- BaPtIn3 (I4mm): DFT (LDA) V/N 25.3 Å3/atom
- Sr2ScO3Cl (P4/nmm), -1.5% uniaxial strain along [110]: DFT (r2SCAN) V/N 16.7 Å3/atom
- B2 nickel monoaluminide: DFT-PBEsol V/N 11.7 Å3/atom [lab value: volume = 11.96 Å³/atom (diffraction)]
- Mg4RhPd2Au (R-3m), -1% uniaxial strain along [0001]: DFT (r2SCAN) V/N 15.7 Å3/atom
- SrCaNI (P-3m1, No. 164), biaxial ε_∥ = -1.5%, (0001) plane: DFT (r2SCAN) V/N 24.3 Å3/atom
- CuNb₂Sb₃ (P-4m2, No. 115), ε_[001] = -0.75%, uniaxial: TM V/N 19.2 Å3/atom
- Sr₂CuZnN (P4/mmm, No. 123): DFT (LDA) V/N 20.3 Å3/atom
- PbSn₃Se₄ (Cmmm, No. 65): LAK V/N 29.9 Å3/atom
- Ag₄TiTe₃S (Cm, No. 8): PET-OMat-S (machine-learned potential) V/N 28.1 Å3/atom
- Cu₂ZnSiO₄ (C2/m, No. 12): PET-MAD-S 1.6 (machine-learned potential) V/N 10.3 Å3/atom
- antimony(III) fluoride (Cmcm, No. 63): PET-OMat-S+D3(BJ) (machine-learned potential) V/N 14.3 Å3/atom [lab value: SbF3 (Ama2): volume = 16.76 Å³/atom (diffraction)]
- Cu₄Zn₂Si₂Se₇S (Pm, No. 6): DFT-PBEsol V/N 20.3 Å3/atom
- HfSnS₄ (P3m1, No. 156): vdW-DF-C09 V/N 22.3 Å3/atom
- YGeTe (P4/nmm, No. 129): DFT (LDA) V/N 23.7 Å3/atom
- ScTiAl₆ (P4/mmm, No. 123): MACE-MPA-0 (machine-learned potential) V/N 16.4 Å3/atom
- wurtzite InSb (P63mc), +0.75% uniaxial strain along [0001]: DFT (r2SCAN) V/N 35.4 Å3/atom [lab value: unstrained InSb (F-43m): volume = 33.85 Å³/atom (diffraction)]
- Sr₂PdPtAs₂ (Pc, No. 7): DFT (r2SCAN) V/N 23.3 Å3/atom
- wurtzite zinc(II) selenide (P6₃mc, No. 186), biaxial ε_∥ = -1.5%, (10-10) plane: WC V/N 22.6 Å3/atom [lab value: unstrained ZnSe (P63mc): volume = 22.39 Å³/atom (diffraction)]
- LaLuNb2S8 (I-4): DFT-PBEsol V/N 22.6 Å3/atom
- Mg3Hf4Zr2 (P-1), at 3 GPa: PET-MAD-S 1.6 (machine-learned potential) V/N 21.9 Å3/atom
- Cu2HgSnS4 (I-42m), -1.6% uniaxial strain along [100]: hybrid DFT (HSE06) V/N 21.5 Å3/atom
- GaAl2N2Sb (I-4m2): DFT (r2SCAN) V/N 15.9 Å3/atom
- MgZn₂CdTe₄ (Pm, No. 6): r2SCAN+SOC V/N 31.5 Å3/atom
- LaRuRh₂B (P4/mmm, No. 123): OFR2 V/N 15.2 Å3/atom